Computed values

PBE+U gives cubic Ca2NiVO6 (Fm-3m, no. 225) a unit-cell parameter a of 7.655 Å.

DFT (PBEsol) gives monoclinic LaLi2GaO4 (C2/m, no. 12) (pressure: 10 GPa) a unit-cell parameter a of 11.21 Å, a lattice parameter b of 3.140 Å, a length of lattice vector c of 5.662 Å, a crystal density of 5.301 g/cc, an average distance from each atom to its closest neighbor of 1.931 Å and a mean bond length between the Ga site and its 6 nearest neighbours of 2.037 Å.

DFT-LDA gives monoclinic Cr3SnO8 (C2/m, no. 12) a unit-cell parameter a of 8.812 Å, a lattice parameter b of 5.923 Å, a length of lattice vector c of 4.483 Å, a crystal density of 5.715 g/cc, an average distance from each atom to its closest neighbor of 1.885 Å and an angle β between the conventional lattice vectors a and c of 90.31 °.

DFT (PBE) gives monoclinic LuScTa2Se8 (Cm, no. 8) a unit-cell parameter a of 19.30 Å, a lattice parameter b of 5.021 Å, a length of lattice vector c of 6.853 Å, a crystal density of 6.077 g/cc, an average distance from each atom to its closest neighbor of 2.526 Å and an angle β between the conventional lattice vectors a and c of 93.28 °.

r2SCAN meta-GGA gives orthorhombic TaVCN (Pmm2, no. 25) (+1.5% uniaxial deformation along [100]) a unit-cell parameter a of 2.809 Å, a lattice parameter b of 2.903 Å, a length of lattice vector c of 9.936 Å, a crystal density of 10.57 g/cc, an average distance from each atom to its closest neighbor of 2.159 Å and a distance from tantalum to the closest atom in its first coordination shell of 2.188 Å.

DFT (PBEsol) predicts that monoclinic KSrFe4As4 (C2/m, no. 12) (-0.5% uniaxial deformation along [001]) has a unit-cell parameter a of 12.89 Å, a lattice parameter b of 3.846 Å, a length of lattice vector c of 7.631 Å, a crystal density of 5.972 g/cc, an average distance from each atom to its closest neighbor of 2.483 Å and a distance from potassium to the closest atom in its first coordination shell of 3.257 Å.

DFT (PBE) gives monoclinic La4S5O (Cm, no. 8) a unit-cell parameter a of 17.12 Å, a lattice parameter b of 4.289 Å, a length of lattice vector c of 7.797 Å, a crystal density of 4.704 g/cc, an average distance from each atom to its closest neighbor of 2.685 Å and an angle β between the conventional lattice vectors a and c of 115.5 °.

DFT (PBEsol) predicts that cubic SrMoO3 (Pm-3m) (at 2 GPa) has a unit-cell parameter a of 3.937 Å, a crystal density of 6.302 g/cc, an average distance from each atom to its closest neighbor of 2.131 Å and a mean bond length between the Sr site and its 12 nearest neighbours of 2.784 Å. Experimentally, SrMoO3 (cubic perovskite, Pm-3m) at ambient pressure has a = 3.975 Å and a density of 6.127 g/cm³ (theoretical density).

rev-vdW-DF2 predicts that WVSeTe3 (P3m1) (-1.2% biaxial strain in the (0001) plane) has a unit-cell parameter a of 3.445 Å, a length of lattice vector c of 13.77 Å, a crystal density of 8.177 g/cc, an average distance from each atom to its closest neighbor of 2.648 Å, a distance from selenium to the closest atom in its first coordination shell of 2.564 Å and a longest Se–neighbour distance in the first coordination sphere of 2.564 Å.

DFT (PBEsol) gives C38-type manganese aluminum germanide (-1% uniaxial deformation along [001]) a unit-cell parameter a of 3.858 Å, a length of lattice vector c of 5.770 Å, a crystal density of 5.976 g/cc, an average distance from each atom to its closest neighbor of 2.496 Å, a distance from aluminum to the closest atom in its first coordination shell of 2.503 Å and a longest Al–neighbour distance in the first coordination sphere of 2.730 Å. As measured, unstrained MnAlGe (P4/nmm) has a = 3.914 Å. As measured, unstrained MnAlGe (tetragonal, P4/nmm) has a density of 5.65 g/cm³.

DFT (PBEsol) gives rhombohedral ZrNb4C2N3 (R3m, no. 160) (+0.8% (0001) biaxial strain) a unit-cell parameter a of 3.168 Å, a length of lattice vector c of 38.26 Å, a crystal density of 7.923 g/cc, an average distance from each atom to its closest neighbor of 2.208 Å, a distance from niobium to the closest atom in its first coordination shell of 2.185 Å and a longest Nb–neighbour distance in the first coordination sphere of 2.261 Å.

DFT (PBE) gives rhombohedral lutetium orthoaluminate (R3m, no. 160) (-3% (0001) biaxial strain) a unit-cell parameter a of 3.281 Å, a length of lattice vector c of 18.23 Å, a crystal density of 7.324 g/cc, an average distance from each atom to its closest neighbor of 1.953 Å, a distance from oxygen to the closest atom in its first coordination shell of 1.888 Å and an ε⊥ (normal to the (0001) plane) of 3.020 %. When unstrained LuAlO3 (perovskite, Pnma) is measured, the density is 8.34 g/cm³ (single crystal).